Computed values

GeSi4C5 (I-4) | HSE06 | theoretical least direct gap 2.92 eV | theoretical band gap with spin-orbit coupling 2.31 eV
Sc2PdB3C3Bi (P3, #143) | HSE06 | theoretical least direct gap 0.21 eV
MgAg2SiSe4 (I-4, #82) | HSE06 | theoretical least direct gap 2.27 eV
LiSiBO4 (I-4) | HSE06 | theoretical least direct gap 9.10 eV
SnAu2RaS4 (I222, #23) | r²SCAN | theoretical least direct gap 1.64 eV
α-germanium telluride | HSE06 | theoretical least direct gap 1.09 eV
ZrPb6O8 (P21/c, #14) | SCAN | theoretical least direct gap 1.76 eV
cubic PbHfO3 (Pm-3m) | r2SCANh | theoretical least direct gap 3.55 eV | theoretical band gap with spin-orbit coupling 3.14 eV | density 10.26 g/cm³ | energy above competing phases 71 meV/atom [experiment: PbHfO3 (perovskite, Pbam): band gap 3.4 eV (optical measurement)]
MoSe2 (P63/mmc) | HSE06+D3 | theoretical least direct gap 2.01 eV | theoretical band gap with spin-orbit coupling 1.11 eV | density 7.46 g/cm³ | energy above competing phases -240 meV/atom [experiment: smallest direct gap 1.69 eV (2H, single crystal, 77 K, A exciton series limit, E perpendicular to c, exciton absorption series), band gap 1.16 eV (2H, single crystal, 300 K, FTIR transmission), density 6.9 g/cm³]
Sc4In2O9 (P321) | HSE06 | theoretical least direct gap 4.71 eV | density 5.11 g/cm³
SnAg2TeS2 (Imm2, #44) | HSE06 | theoretical least direct gap 0.94 eV
Zr3SeS5 (Pmn21, #31) | r2SCAN+rVV10 | theoretical least direct gap 1.29 eV
WAs2Te2 (P3m1, #156) | HSE06 | theoretical least direct gap 1.38 eV
Au3Ge2Si3P6 (I-43m, #217) | r²SCAN | theoretical least direct gap 0.60 eV
RaO (radium oxide) (Fm-3m, #225) | HSE06 | theoretical least direct gap 3.12 eV
GaVO4 (gallium vanadate) (P-1, #2) | HSE06 | theoretical least direct gap 3.52 eV
Sr3Ba2Ge2N6 (C2/c, #15) | HSE06 | theoretical least direct gap 2.60 eV | density 5.30 g/cm³ | energy above competing phases -21 meV/atom
AlSBr (Pna21, #33) | HSE06+D3 | theoretical least direct gap 4.94 eV | density 2.83 g/cm³ | energy above competing phases 166 meV/atom
MoB2S4 (P3, #143) | HSE06 | theoretical least direct gap 2.14 eV | theoretical band gap with spin-orbit coupling 1.99 eV
SnTiPb2O6 (P4mm, #99) | r²SCAN | theoretical least direct gap 2.75 eV
Bi2Ba4Te (I-42d, #122) | HSE06 | theoretical least direct gap 1.45 eV
BiCuOSe (bismuth copper oxyselenide) (P4/nmm, #129) | HSE06 | theoretical least direct gap 1.23 eV
ordered K0.5Na0.5Sn0.5Si1.5As3 (C2/c, #15) | HSE06 | theoretical least direct gap 1.48 eV
Co2NiCaO6 (Cmcm, #63) | HSE06 | theoretical least direct gap 2.90 eV
CsAgSnTe3 (C2/c) | HSE06 | theoretical least direct gap 0.74 eV
Ba4Y3AgAl4O15 (P3m1) | HSE06 | theoretical least direct gap 4.58 eV
CdPbSiS4 (Pnma, #62) | HSE06 | theoretical least direct gap 3.22 eV
NiZnCu2O4 (P2/c, #13) | r2SCAN+U | theoretical least direct gap 1.39 eV
ordered CuMgHg1.5Cd0.5GaTe5 (C2, #5) | HSE06 | theoretical least direct gap 1.11 eV
Na2Zn4W4SiO16F6 (C2/m) | r2SCANh | theoretical least direct gap 4.54 eV | theoretical band gap with spin-orbit coupling 4.40 eV | density 6.32 g/cm³ | energy above competing phases 36 meV/atom
Ag3SbSe2S2 (Pmn21, #31) | HSE06 | theoretical least direct gap 1.02 eV
In2MnO4 (Fd-3m, #227) | HSE06 | theoretical least direct gap 2.34 eV | theoretical band gap with spin-orbit coupling 2.34 eV